Calculated properties

Calculations on monoclinic nickel diphosphide ((100) in-plane biaxial strain of -1.6%) with HSEsol (remark: doubtful: the k-points may have missed a band edge, or a crossing of bands) yield a calculated band-gap energy of 1.2 eV. Experiment gives unstrained NiP2 (C2/c) an optical gap of 0.73 eV (300 K, direct).
With PBE, we obtain for W2MoSi6 (space group C222) (+2.4% biaxial strain in the (001) plane, other dimensions held) a calculated band-gap energy of 0.0 eV.
With LDA, we obtain for rock-salt InP (space group Fm-3m) (on the lattice of InAs) a calculated band-gap energy of 0.0 eV. In the lab, InP (phase not stated) shows a band gap of 1.35 eV (p-type layer).
Calculations on CrMnO4 (space group Cmmm) with r²SCAN yield a calculated band-gap energy of 0.0 eV.
With rev-vdW-DF2, we obtain for Ba2BiTaO6 (space group Pmm2) a calculated band-gap energy of 1.9 eV. As measured, Ba2BiTaO6 (R-3) has a band gap of 3.2 eV (film, 40 nm, optical absorption).
With SCAN, we obtain for C11b Cr2Al (ε = +2% along [110], all other strain components zero) a calculated band-gap energy of 0.0 eV.
With r²SCAN+rVV10, we obtain for LuGaO3 (space group C2/m) a calculated band-gap energy of 3.8 eV.
Calculations on Ge2SbAsTe5 (space group P3m1) ((0001) in-plane biaxial strain of -0.75%) with LDA yield a calculated band-gap energy of 0.2 eV.
With GW (G₀W₀@PBE), we obtain for CaHfO2S (space group P4/mmm) (at a pressure of 3 GPa) a calculated band-gap energy of 3.6 eV.
With RPBE, we obtain for Ag2MnV3O8 (space group R3m) (remark: not the ground state) a calculated band-gap energy of 0.4 eV.
With PBEsol, we obtain for MnAg (space group Pm-3m) (remark: not the ground state) a calculated band-gap energy of 0.0 eV.
With PBE, we obtain for In6GaAs7 (space group R3m) ((0001) in-plane biaxial strain of +1%) (remark: doubtful: the gap is so narrow that the bands may be crossed or inverted) a calculated band-gap energy of 0.0 eV.